Task: estimate the PBE+D3(BJ) result for a (001)-oriented surface of diamond-cubic germanium [Fd-3m, #227] (8.5 Å layer with hydrogen surface passivation) (remark: doubtful: it includes the strain energy of another functional's geometry).
Answer: surface energy relative to the bulk and H2 molecules 0.728 J/m²

Task: estimate the MACE-MPA-0 (machine-learned potential) result for Al2AsSb [R3m, #160].
Answer: bulk modulus 61 GPa

Q: What does DFT (PBEsol) give for hexagonal perovskite rubidium nickel trichloride (remark: not the ground state)?
A: The largest spin moment on one atom is 1.440 μB.
Experimentally, RbNiCl3 (P63/mmc) has an ordered moment of 1.3 μB (for Ni, neutron diffraction).

Task: estimate the DFT (PBEsol) result for the (11-20) surface of AgIn [P-6m2] (9.5 Å film).
Answer: work function 4.08 eV

Task: estimate the revPBE result for a (010)-oriented surface of Ga3P2As [Imm2, #44] (film thickness 11.8 Å).
Answer: ionization potential 4.98 eV

Task: estimate the DFT-LDA result for a (11-20)-oriented surface of Ge3Si [P3m1, #156] (7.9 Å layer with hydrogen surface passivation) (remark: doubtful: it includes the strain energy of another functional's geometry).
Answer: surface energy relative to the bulk and H2 molecules 0.135 J/m²

Q: What does DFT (PBE) give for a (110)-oriented surface of vacancy-ordered double perovskite caesium hexachloroplumbate(IV) [Fm-3m, #225] (film thickness 11.5 Å)?
A: The electron affinity is 5.77 eV.

Q: What does PBEsol0 give for P substituting for C in SiC [I-4m2] (under +1% of biaxial strain in the (001) plane, 1 in 16) (remark: doubtful)?
A: The net spin moment of the cell is 0.250 μB and the largest spin moment on one atom is 0.005 μB.

Task: estimate the PET-MAD-S 1.6 (machine-learned potential) result for scandium aluminum indium nitride (ScAl4InN6) [C2/m, #12].
Answer: bulk modulus 236 GPa

Task: estimate the DFT (PBE) result for cesium silver gold oxide (Cs4Ag3AuO4) [Fmm2, #42] (remark: doubtful).
Answer: hole mass (harmonic mean over directions) 2.784 m_e

Task: estimate the DFT (r2SCAN) result for LiAg3O2 [R-3m].
Answer: volume 16.2 Å³ per atom
When LiAg3O2 (Ibam) is measured, the volume is 14.10 Å³/atom (diffraction).

Task: estimate the DFT-LDA result for Ag3TaS2Te2 [Cmm2].
Answer: energy of formation -0.34 eV per atom